First-principles data

[PBEsol] sodium gold fluoride (NaAuF4) (I4/mcm), (110) biaxial strain, ε = +1% (remark: doubtful): average electron effective mass = 2.51 m0
[PBEsol] barium strontium titanium oxide (BaSrTi2O6) (P4/mmm), (100) biaxial strain, ε = +2.4% (remark: without LO-TO splitting): highest Γ-point phonon frequency = 646 1/cm
[BKS (force field)] SiO2 (I4_1/amd), uniaxial strain ε = -0.8% along [100] (remark: without LO-TO splitting): highest Γ-point phonon frequency = 1022 1/cm [lab value: unstrained SiO2 (P42/mnm): highest zone-centre phonon = 966.2 cm⁻¹ (Raman)]
[PBE+U] gadolinium rhodium palladium silicide (GdRhPdSi2) (P4/nmm): atomic volume = 17 Å3/atom
[r2SCAN+rVV10] cadmoselite (CdSe): isotropic shear modulus μ (Hill approximation) = 13.94 GPa, E_Hill = 38.52 GPa, elastic stiffness constant C11 = 73.57 GPa, elastic stiffness constant C12 = 47.59 GPa, elastic stiffness constant C13 = 40.40 GPa [lab value: shear modulus = 15.29 GPa (polycrystal, 295 K, from pulse-echo speeds of sound), Young's modulus = 42 GPa, C11 = 74.1 GPa, C12 = 45.16 GPa (hexagonal, single crystal, 298 K), C13 = 39.3 GPa (single crystal, 298 K)]
[LDA] romarchite (SnO): total density of states (TDOS) at EF = 0.072 states/eV per atom
[PBEsol+U] cubic LaFeO3 (Pm-3m): net magnetic moment μ = 1.0 μB/atom [lab value: LaFeO3 (orthorhombic perovskite, Pnma): saturation moment per atom = 0.0088 μB (single crystal, in a saturating field, weak ferromagnetic moment of canted antiferromagnet, bulk)]
[PBEsol] Pb2P2O7 (P21/c), +1.5% biaxial strain in the (001) plane: energy difference ΔE with respect to the unstrained lattice = 0.987 meV per atom, half-trace of the in-plane stress tensor (compression negative) = 1.026 GPa
[PBEsol] AgCuAl3 (P2/m), -0.5% uniaxial strain along [100]: D(E) averaged from about 0.2 eV below to about 0.2 eV above EF = 0.292 states/eV per atom, energy difference ΔE with respect to the unstrained lattice = -0.830 meV per atom, σ (uniaxial, tension positive) = 0.501 GPa
[MACE-MPA-0 (machine-learned potential)] BaSrHfTiO6 (P4_2/mmc): ΔEf = -3.4 eV per atom
[r²SCAN] indium gallium aluminum oxide (In2GaAlO6) (Cm), (100) biaxial strain, ε = -2.4%: a-axis length = 12.60 Å, b-axis lattice constant = 3.120 Å, unit cell dimension c = 5.806 Å, crystal density = 6.172 g/cm^3, ⟨dNN⟩ = 1.911 Å, minimum first-shell distance around Al = 1.748 Å
[SevenNet-0 (machine-learned potential)] TiNbMo2 intermetallic (Imm2), (001) biaxial strain, ε = -2.25%: atomic volume = 16 Å3/atom
[PBEsol] K2Zn3P2I2 (Ima2) (remark: doubtful: it includes the strain energy of another functional's geometry): ΔEf = -0.6 eV per atom
[SCAN] rutile GeO2, TiO2 (rutile) type input geometry: computed energy band gap = 2.3 eV [lab value: band gap = 4.68 eV (rutile, 10 K, optical absorption)]
[PBEsol] Cr2AlB2 MAB phase, +1% biaxial strain parallel to (100), zero out-of-plane strain: computed energy band gap = 0.0 eV
[PBEsol] tin germanide (SnGe3) (R3m), +1% biaxial strain parallel to (0001), zero out-of-plane strain: ⟨dNN⟩ = 2.521 Å, minimum first-shell distance around Ge = 2.463 Å, maximum distance from Ge to its first-shell neighbors = 2.658 Å
[PET-OMat-S (machine-learned potential)] Ge3Sn3N8 (R3): atomic volume = 14 Å3/atom
[PBEsol] platinum palladium nickel silicide (PtPd2NiSi4) (Pm), uniaxial strain ε = -1% along [100]: D(E) averaged from about 0.2 eV below to about 0.2 eV above EF = 0.280 states/eV per atom, energy difference ΔE with respect to the unstrained lattice = 0.976 meV per atom, σ (uniaxial, tension positive) = -2.211 GPa
[PET-OMAD-S (machine-learned potential)] GeSi3 (P2/m), uniaxial strain ε = -0.5% along [100]: energy difference ΔE with respect to the unstrained lattice = 0.274 meV per atom, σ (uniaxial, tension positive) = -0.844 GPa
[r²SCAN] molybdenum tungsten nitride (Mo3W5N8) (C2/m) (remark: doubtful: the cells may differ in a second way, such as a distortion that only some of them made, so their differences needn't come from the stated change): D(E) averaged from about 0.4 eV below to about 0.4 eV above EF = 0.414 states/eV per atom
[SevenNet-l3i5 (machine-learned potential)] scandium indium aluminum nitride (Sc2In3AlN6) (P2/m): minimum optical phonon frequency ω_min at the Γ point (imaginary modes negative) = 97.12 1/cm
[MACE-MPA-0 (machine-learned potential)] scandium niobium oxide (ScNbO4) (Pmn2_1): atomic volume = 12 Å3/atom
[r²SCAN] L11 PtPd (R-3m): atomic volume = 15 Å3/atom
[HSE06@PBE] gallium aluminum nitride (Ga5AlN6) (R3), ε = +1.6% along [0001], all other strain components zero: computed direct band gap = 3.141 eV